SrSn2Se3 [P-3m1] by DFT-PBEsol -> Hill shear modulus 28.83 GPa, Young's modulus (Voigt–Reuss–Hill average) 72.99 GPa, C11 87.13 GPa, C12 26.34 GPa, C13 40.84 GPa
CuInTe2 [Pmn21] by PET-OMat-S+D3(BJ) (machine-learned potential) -> Hill shear modulus 14.83 GPa, Young's modulus (Voigt–Reuss–Hill average) 40.24 GPa, isotropic Poisson ratio (VRH) 0.357, polycrystalline P-wave velocity 3.323 km/s, polycrystalline shear wave velocity 1.567 km/s, elastic Debye temperature θ_D 169.3 K; vs expt.: CuInTe2 (I-42d): longitudinal speed of sound = 3.516 km/s (polycrystal, 295 K, ultrasonic pulse-echo), transverse speed of sound = 1.85 km/s (at room temperature, by ultrasonic pulse-echo, on a polycrystal); CuInTe2 (chalcopyrite, I-42d): Young's modulus = 64 GPa (ultrasound), Debye temperature = 195 K; CuInTe2 (I-42d): Poisson's ratio = 0.313
Y6RuRh5 [Cmmm] by PET-OMat-S (machine-learned potential) -> Hill shear modulus 43.38 GPa, Young's modulus (Voigt–Reuss–Hill average) 114.8 GPa, isotropic Poisson ratio (VRH) 0.323, polycrystalline P-wave velocity 4.576 km/s, polycrystalline shear wave velocity 2.341 km/s, elastic Debye temperature θ_D 287.2 K
SrLaPd2As2 [P-3m1] by SevenNet-0 (machine-learned potential) -> Hill shear modulus 21.21 GPa, Young's modulus (Voigt–Reuss–Hill average) 57.77 GPa, C11 123.3 GPa, C12 81.08 GPa, C13 46.01 GPa, C33 74.52 GPa